Computed values

monoclinic V8In (C2/m); DFT-PBEsol; cell volume per atom 13.9 Å³/atom
monoclinic ordered BaScAuTe0.5Se2.5 (Pm); DFT-HSE06; cell volume per atom 27.0 Å³/atom
monoclinic Hf2GaSi2 (C2/m); PET-MAD-S 1.6 (machine-learned potential); cell volume per atom 16.9 Å³/atom
monoclinic Ba3La3As2PSe3 (Cm); B3PW91; cell volume per atom 32.7 Å³/atom
Rh2Sn (Pnma); PET-OMAD-S (machine-learned potential); cell volume per atom 15.4 Å³/atom; vs experimental value: volume = 15.94 Å³/atom (diffraction)
Zr4SnC2As (Amm2); DFT-PBEsol; cell volume per atom 16.8 Å³/atom
Sn2GeSi (P-3m1); DFT-r2SCAN; cell volume per atom 28.0 Å³/atom
tetragonal SrSiAs2 (I-42d); r2SCAN-L; cell volume per atom 25.4 Å³/atom